Simulation summary

| Crystal | Space group | Case | experimental value | Theory | Remark | Result |
|---|---|---|---|---|---|---|
| barium samarium indium selenide Ba2SmInSe5 | Cmc2_1 | - | - | r²SCAN+rVV10 | 4f levels left out | calculated VBM–CBM gap 1.51 eV |
| Mn3Al2Si3O12 | Ia-3d | - | volume 9.79 Å³/atom (261 K, diffraction) | GGA-PBE | - | cell volume per atom 10.1 Å3/atom |
| barium strontium titanium oxide Ba3Sr2Ti5O15 | C2/m | - | - | SCAN | - | cell volume per atom 12.3 Å3/atom |
| Ba2InSbSe5 | Cmc2_1 | lattice parameters and atomic positions from r2SCAN+rVV10 | - | an optimally tuned hybrid with spin-orbit coupling | - | calculated E_g (direct) 2.21 eV |
| lead oxide Pb2O3 | P2_1/c | structure relaxed at the r²SCAN level | - | PBEsol-1/2 | - | calculated E_g (direct) 1.61 eV |
| CoCO3 | R-3c | - | - | GGA-PBEsol | - | G (polycrystalline average) 57.5 GPa; E (polycrystalline average) 150 GPa; isotropic Poisson's ratio 0.304; elastic constant C11 246 GPa; elastic constant C12 115 GPa; elastic constant C13 78.7 GPa |
| perovskite TbScO3 | - | - | TbScO3 (Pnma): band gap 5.61 eV (film, ellipsometry) | rev-vdW-DF2 | 4f levels left out | calculated VBM–CBM gap 4.48 eV |
| spinel Tm2CdS4 | - | structure relaxed at the r²SCAN level | optical gap 2.4 eV (spinel, approximate, optical absorption) | r²SCANh | 4f levels left out | calculated VBM–CBM gap 2.20 eV |
| chalcocyanite (CuSO4) | - | - | volume 11.36 Å³/atom (diffraction) | PET-OMat (a learned potential that was trained on PBE), at its own relaxed structure and not DFT's | - | cell volume per atom 11.9 Å3/atom |
| wurtzite GaN | P63mc | - | zone-centre LO phonon 744 cm⁻¹ (298 K) | HSEsol | the highest of several in any direction | LO(Γ) frequency 766 cm^-1 |
| MnP-type IrSi | Pnma | - | - | RPBE | - | magnetic moment per atom 0.00 Bohr magnetons per atom |
| europium selenide EuSe2 | I4/mcm | - | - | BEEF-vdW | - | Eu spin moment 6.83 μ_B |